Computed values

NiSiO3 (R-3) by r2SCAN → modulus of rigidity 130.3 GPa, tensile modulus 332 GPa
potassium platinum arsenide (K2PtAs2) (Cmmm, #65) by PBE → net magnetization 0.00 μ_B/atom
ZnHfO3 (R3c) by r2SCANh → net magnetization 0.00 μ_B/atom
TlBiOF2 (P4/nmm, #129) by optB86b-vdW → E_f -1.83 eV per atom
O'3-sodium manganese(III) oxide by r2SCAN → largest atomic magnetic moment 3.22 μ_B, spontaneous magnetization 0.00 T, min(E_non-FM) − EFM -73 meV per magnetic atom; vs measured: ordered moment 2.92 μB (for Mn)
TiSBr (Pmmn, #59) by PBEsol+DMFT at 600 K, paramagnetic → mass enhancement m*/m from DFT+DMFT 1.4, DMFT Sommerfeld coefficient Cel/T per formula unit 5.1 mJ/(mol K²), maximum DMFT instantaneous local moment √⟨m_z²⟩ 1.51 μ_B, largest long-time local moment (z component, paramagnetic DMFT) 0.2 μ_B, paramagnetic DMFT band gap 0.0 eV
sodium thallium selenide (NaTl3Se4) (I422, #97) by HSE06 → calculated minimum direct band gap 1.68 eV
gadolinium manganese chloride (Gd3Mn3Cl) (P-6m2, #187) by PBE → net magnetization 3.18 μ_B/atom
dichromium pentoxide (C2/c, #15) by r2SCAN → largest atomic magnetic moment 1.64 μ_B, spontaneous magnetization 0.00 T, abs(P(EF)) 0.0 %, min(E_non-FM) − EFM -8.1 meV per magnetic atom
rubidium copper iron fluoride (RbCuFeF7) (Pc, #7), element: Cu by PBEsol+U+V (U and V by linear response) → PBEsol+U+V max. site moment 3.91 μ_B
sodium lithium telluride (NaLiTe) (P63mc, #186) by r2SCAN+rVV10 → E_f -1.13 eV per atom
KLi2As (Pmmn) by PBE → net magnetization 0.00 μ_B/atom
PNH3Cl3 (P21/m, #11) by r2SCAN+D4 → atomic volume 15.8 Å³/atom
cesium hexafluorostannate(IV) (P-3m1, #164) by HSEsol → calculated minimum direct band gap 8.14 eV, mass density 4.86 g/cm3
tetragonal Ruddlesden-Popper Sr3Hf2O7, without spin polarization by PBE → calculated minimum direct band gap 3.84 eV
cubic double perovskite caesium silver indium bromide by G0W0@r2SCAN, before the exciton → calculated G₀W₀ quasiparticle gap (excitonic effects neglected) 1.78 eV
Sr2Th3Pa2O13 (R3m) by r2SCAN → calculated minimum direct band gap 2.40 eV
LiSrVO4 (P21/c), compare: mixture by LDA → LDA equilibrium volume 12.77 Å³/atom, E_form calculated within the LDA -2.947 eV per atom
sodium rhenium oxide (Na3ReO5) (P3121, #152) by HSE06 → calculated minimum direct band gap 4.11 eV, calculated band-gap energy (incl. SOC) 4.05 eV, mass density 4.61 g/cm3, ΔE vs. competing phases -20 meV atom⁻¹
LaH(CN2) (P21/m, #11) by r2SCAN, on the structure from r2SCAN+rVV10, of the electrons alone → n_r2SCAN 2.184, optical birefringence from the r2SCAN functional 0.578
lithium europium phosphide (Li4EuP2) (R-3m, #166) by r2SCAN → atomic volume 17.2 Å³/atom
uranium gold phosphide (UAuP) (P63/mmc, #194) by PBE → net magnetization 0.00 μ_B/atom
Hf-Au-Al compound Hf5Au4Al (P4/n, #85) by PBE → mass density 14.48 g/cm3, ΔE vs. competing phases 48 meV atom⁻¹, cohesive energy per atom 5.24 eV per atom, density of states at the Fermi level 0.33 per eV per atom
MgSnAsP (I212121, #24) by r2SCAN+rVV10 → net magnetization 0.00 μ_B/atom
Mn-Ni-Be compound MnNi3Be2 (P4/mmm, #123), double counting: fixed, kelvin: 600 by PBEsol+DMFT at 600 K with a fixed double counting, paramagnetic → paramagnetic DMFT band gap 0.0 eV, largest long-time local moment (z component, paramagnetic DMFT) 3.3 μ_B, maximum DMFT instantaneous local moment √⟨m_z²⟩ 3.52 μ_B
EuYbPCl (R3m, #160) by r2SCAN → calculated band-gap energy 0.00 eV
C15 ScAl2 (Fd-3m) by PBE → mass density 3.01 g/cm3, ΔE vs. competing phases -32 meV atom⁻¹, cohesive energy per atom 4.15 eV per atom, density of states at the Fermi level 0.64 per eV per atom; vs measured: density 3.017 g/cm³ (X-ray density)
RbAg2SbTe3 (Cm) by r2SCAN+rVV10 → calculated minimum direct band gap 0.99 eV
potassium iron fluoride (KFe2F7) (I4/mmm, #139) by PBE → net magnetization 0.00 μ_B/atom
cesium cobalt oxide (CsCoO2) (P212121, #19) by r2SCAN+rVV10 → largest atomic magnetic moment 2.49 μ_B, spontaneous magnetization 0.00 T, min(E_non-FM) − EFM -273 meV per magnetic atom; vs measured: CsCoO2 (Cmce): ordered moment 2.628 μB (for Co, 300 K, neutron powder diffraction)
AgSbTeSe (R3m, #160) by HSE06+D3 → net magnetization 0.00 μ_B/atom
cesium praseodymium cadmium telluride (CsPrCdTe3) (Cmcm, #63) by r2SCAN → mass density 5.28 g/cm3, ΔE vs. competing phases -17 meV atom⁻¹; vs measured: density 5.515 g/cm³ (orthorhombic, calculated from X-ray cell)